Calculated properties

We ran EAM (force field) on PdCo2 in I4/mcm and found that its volume is 13.6 Å³ per atom.
When an atomically thin sheet of SnSe2 (in-plane strain: +0.5%, biaxial) is calculated with RPBE, the calculated smallest direct gap is 1.238 eV.
We ran revPBE on V2NbTaO10 in Pm (pressure: 5 GPa) and found that its hole mass (harmonic mean over directions) is 2.586 m_e.
In experiments on unstrained RuV (Pm-3m), the volume is 13.50 Å³/atom (diffraction). When CsCl-type RuV (under biaxial strain of +2% in the (001) plane) is calculated with PBEsol, the volume is 13.3 Å³ per atom.
Experiment gives GaP (P63mc) a band gap of 2.19 eV (nanostructure, film, 10 K, photoluminescence excitation). We ran PBEsol on wurtzite GaP in P63mc (+1% biaxial strain in the (10-10) plane) and found that its calculated smallest direct gap is 1.278 eV.
When Ga5P4As in R3m (uniaxial strain ∥ [1-100]: +1.6%) is calculated with PBEsol, the volume is 20.8 Å³ per atom.
When CuK2Cl4 in P4/mmm is calculated with optB88-vdW (remark: not the ground state), the magnetic moment is 0.14 μB per atom.
We ran PBE on Ti2Zr3O10 in I4/mmm (pressure: 4.5 GPa) and found that its lattice constant a is 3.523 Å, its lattice constant c is 24.94 Å, its density is 5.680 g/cm³, its mean distance to the nearest neighbour is 2.145 Å, its shortest distance from Zr to its first shell of neighbours is 2.178 Å and its longest distance from Zr to its first shell of neighbours is 2.180 Å.
In experiments on CdS (phase not stated) at ambient pressure, the refractive index is 2.5 (average index, visible). In experiments on CdS (wurtzite, P63mc) at ambient pressure, the electronic permittivity is 5.4. We ran PBE on CdS in P63mc (pressure: 1 GPa) (remark: doubtful) and found that its mean electronic relative permittivity is 6.231 and its long-wavelength refractive index (mean over directions) is 2.496.
Experiment gives unstrained CdTe (sphalerite, F-43m) a band gap of 1.5 eV (at Γ). When sphalerite-type CdTe (uniaxial strain ∥ [111]: -0.5%) is calculated with WC, the calculated band gap is 0.60 eV.
As measured, TiSrO3 (Pm-3m) at ambient pressure has a volume of 11.85 Å³/atom (diffraction). We ran PET-MAD-S 1.6+D3(BJ) (machine-learned potential) on TiSrO3 in Amm2 (pressure: 6 GPa) and found that its volume is 11.4 Å³ per atom.
We ran r²SCAN on KLaTi2O6 in P4/mmm (-2.4% biaxial strain in the (001) plane, other dimensions held) and found that its calculated smallest direct gap is 2.571 eV.
We ran LDA on SnTiBa2O6 in P4/mmm and found that its formation energy is -3.07 eV per atom.
We ran PBEsol on Cu7TlO4 in C2/m and found that its bulk modulus is 87 GPa.
When Hf3As2S3 in P-62m is calculated with PET-OMAD-S (machine-learned potential), the formation energy is -1.16 eV per atom.
When CuMnF4 in Cmmm (with the lattice vectors of MnFeF4) is calculated with RPBE, the magnetic moment is 0.67 μB per atom.